Calculated properties

Compound; Symmetry; Theory; Result; measured
TlSrTaS4; P21/m; r²SCAN+rVV10; "electron density-of-states effective mass 1.4 m_0; effective density of states for electrons at T = 300 K 4.3e+19 cm^-3; gap to the next-higher conduction band 0.20 eV; m_h* 1.3 m_0; m*_DOS,h 3.5 m_0; effective density of states at the valence band edge at 300 K 1.6e+20 cm^-3"; -
NaRbCsAs; P-3m1; r²SCAN+rVV10; "abs(C_Q) for Rb 4.60 MHz; highest NQR transition frequency for Rb 2.30 MHz; electric field gradient (EFG) V_zz at sodium nuclei 1.97 ×10²¹ V/m²; electric field gradient asymmetry η at the sodium nucleus 0.00; abs(C_Q) for Na 4.94 MHz; highest NQR transition frequency for Na 2.47 MHz"; -
NiTb3Ge2; Pnma; r2SCAN meta-GGA; "Tb 5d contribution to N(E_F) in states per eV per Tb atom 0.48; Ni 3d contribution to N(E_F) in states per eV per Ni atom 0.28; Ge 4s contribution to N(E_F) in states per eV per Ge atom 0.006; Ge 4p contribution to N(E_F) in states per eV per Ge atom 0.19"; -
C18H12; C2/c; HSE06 hybrid DFT; calculated band gap 3.10 eV; optical gap = 3.3 eV (20 K, transmission EELS)